Computed values

formula, space group, system, method, remark, result, measured
SrCoNO2, P4/mmm, -, WC, doubtful, spin polarisation in the vicinity of the Fermi level -45.75 %; maximum local spin moment 0.511 μ_B, -
Cd3Se2Te, Imm2, -, SevenNet-l3i5 (machine-learned potential), -, enthalpy of formation -0.57 eV per atom, -
Li-Cu-In compound LiCuIn2, F-43m, -, PET-MAD-S 1.6 (machine-learned potential), -, enthalpy of formation -0.04 eV per atom, -
NiCo2Si6 (nickel cobalt silicide), P-3m1, -, r²SCAN, -, average DOS within approximately ±0.2 eV of the Fermi level 0.211 states/eV per atom, -
In-Pt-Zn compound InPtZn, Imma, uniaxially strained by -1.2% along [001], GGA-PBEsol, -, average DOS within approximately ±0.2 eV of the Fermi level 0.329 states/eV per atom; elastic strain energy 0.510 meV atom⁻¹; axial stress under uniaxial loading (tensile positive) -0.947 GPa, -
cubic perovskite BaZrO3, -, +0.8% (110) biaxial strain, GGA-PBE, -, elastic strain energy 1.568 meV atom⁻¹; average in-plane stress (tensile positive) 2.307 GPa, -
ordered CuGa0.5Al0.5O2, P-3m1, -, LDA+U, -, calculated band-gap energy 1.74 eV, "CuGa0.5Al0.5O2 (alloy, R-3m): band gap 2.84 eV (optical absorption)"
Co-Ni-Cu compound CoNiCu2, Pmm2, -, MACE-MPA-0 (machine-learned potential), -, VRH shear modulus G 70.22 GPa; E_Hill 183.8 GPa; VRH Poisson's ratio 0.309; polycrystalline P-wave velocity 5.339 km s⁻¹; isotropic aggregate V_S 2.808 km s⁻¹; Debye temperature Θ_D from the average sound velocity 415.3 K, -
aktashite (Cu6Hg3As4S12), -, -, PET-MAD-S 1.6 (machine-learned potential), -, atomic volume 20.5 A^3/atom, volume 20.43 Å³/atom (diffraction)
ordered AgGaSe0.5S1.5, P1, P1 atomic arrangement with 50% mixed pairs, DFT-LDA, doubtful: it includes the strain energy of another functional's geometry, total-energy difference E − E(ordered C2) 140.7 meV atom⁻¹, -
Pb3ZrTi2O9 (lead zirconium titanium oxide), P-3m1, -, GGA-PBE, -, m_e* 0.69 m0, -
Pb2ZrNbO6 (lead zirconium niobium oxide), I4mm, -, GGA-PBEsol, -, atomic volume 13.8 A^3/atom, -
KAuS, Cmcm, "-2.4% uniaxial strain along [001], other dimensions held", GGA-PBEsol, -, lowest q = 0 optical phonon frequency ν_opt (minus sign if imaginary) 42.92 cm-1, -
CdI2 (cadmium iodide), P4_2/nmc, in the HgI2 lattice, rVV10, -, K_0 17 GPa, "unstrained CdI2 (CdI2 type, P-3m1): bulk modulus 18.04 GPa (298 K, isothermal, Hill average from single-crystal constants, Brillouin scattering)"
WPI, P-6m2, -, PBE+D3(BJ), -, unit cell dimension a 3.332 angstrom; lattice constant c 12.19 angstrom; mass density 9.684 g/cm^3; mean nearest-neighbor separation 2.616 angstrom, -
V2Co2O3F9, C2, -, PBE+U, -, unit cell dimension a 9.259 angstrom; cell parameter along the b axis 5.299 angstrom; lattice constant c 9.097 angstrom; β (conventional cell) 106.6 deg, -
PbSi3C4, P3m1, -, GGA-PBE, -, calculated band-gap energy 0.26 eV, -
cubic Cs3AlF6, Fm-3m, "+2% uniaxial strain along [111], other dimensions held", RPBE, -, elastic strain energy 0.663 meV atom⁻¹; axial stress under uniaxial loading (tensile positive) 0.425 GPa, -
LiSbTe2, R-3m, -1% biaxial strain in the (0001) plane, GGA-PBE, -, perpendicular strain ε_⊥ along the (0001) normal 0.807 %, -
ordered Cd0.25Zn0.75S0.75Se0.25, Cm, "(001)-plane biaxial strain: +1.6%, cell clamped out of plane", PBE0@PBE, -, calculated smallest direct gap 3.071 eV, -
BaSrHfTiO6, F-43m, -, GGA-PBE, -, enthalpy of formation -3.24 eV per atom, -
RbMn7O12 (rubidium manganese oxide), Im-3, -, PBE+U, -, atomic volume 10.6 A^3/atom, -
alpha-Si3N4, -, "(0001)-plane biaxial strain: +2%, cell clamped out of plane", HSE06@PBE, -, calculated band-gap energy 5.76 eV, "unstrained Si3N4 (P31c): optical gap 5.6 eV (powder, diffuse reflectance edge)"
MgSn3Zn2O6 (magnesium tin zinc oxide), Pm, -0.5% (001) biaxial strain, MACE-MPA-0+D3(BJ) (machine-learned potential), -, atomic volume 15.1 A^3/atom, -